Simulation summary

Formula	Space group	System	Theory	Result	experimental value
L10 NiFe	P4/mmm	(001)-plane biaxial strain: +1%	r2SCAN	density of states N(E) averaged over approximately E<sub>F</sub> ± 0.2 eV 0.593 states/eV per atom; average v<sub>F</sub> 5.137 10⁵ m/s; spin polarization near the Fermi level -52.32 %; largest on-site spin moment 2.862 μ_B	unstrained Fe0.5Ni0.5 (alloy, Fm-3m): ordered moment = 2.6 μB (for Fe, neutron diffraction and magnetometry)
monoclinic ordered Ge<sub>0.5</sub>Si<sub>1.5</sub>C<sub>3</sub>	Cm	(010)-plane biaxial strain: -2.4%	PBE+D3	density of states N(E) averaged over approximately E<sub>F</sub> ± 0.2 eV 0.077 states/eV per atom	-
inverse perovskite InLa<sub>3</sub>O	-	-	MACE-MPA-0 (machine-learned potential)	average volume per atom 26.0 Å³ per atom	-
rock-salt RbI	Fm-3m	at 3 GPa	GW (G0W0@PBE)	theoretical direct gap E<sub>g</sub>,dir 6.214 eV	RbI (rocksalt, Fm-3m) at ambient pressure: band gap = 6.1 eV
tetragonal CdTi	P4/nmm	-	PBE	unit-cell edge length a 2.906 Å; c 9.084 Å; crystal density 6.941 g/cm³; ⟨d<sub>NN</sub>⟩ 2.871 Å	a = 2.904, c = 8.954 Å (B11)
HfTi3Si2Ge2	Pm	at 1.5 GPa	LDA	average volume per atom 15.2 Å³ per atom	-
monoclinic Ga<sub>3</sub>AlIn<sub>4</sub>N<sub>7</sub>P	Pm	-	PBE	unit-cell edge length a 8.128 Å; length of lattice vector b 3.458 Å; c 8.342 Å; crystal density 5.846 g/cm³; ⟨d<sub>NN</sub>⟩ 2.044 Å; conventional unit cell angle β 92.92 degrees	-
trigonal TiO<sub>2</sub>	P3<sub>2</sub>21	(0001) biaxial strain, ε<sub>∥</sub> = +1.5%, ε<sub>⊥</sub> = 0	LDA	electron effective mass m* 1.61 m_0	unstrained TiO2 (anatase, I41/amd): electron mass = 1 m_e (approximate)
tetragonal SnHfSrPbO<sub>6</sub>	P4/mmm	-	PBEsol	average volume per atom 13.6 Å³ per atom	-
tetragonal HfSrSb<sub>2</sub>Te<sub>2</sub>	P4mm	-	HSEsol	theoretical bandgap energy 0.00 eV	-
trigonal Al<sub>2</sub>GaSb<sub>2</sub>As	P3m1	-	optB88-vdW	theoretical bandgap energy 0.00 eV	-
L12 InAg<sub>3</sub>	-	-	LDA	theoretical bandgap energy 0.00 eV	-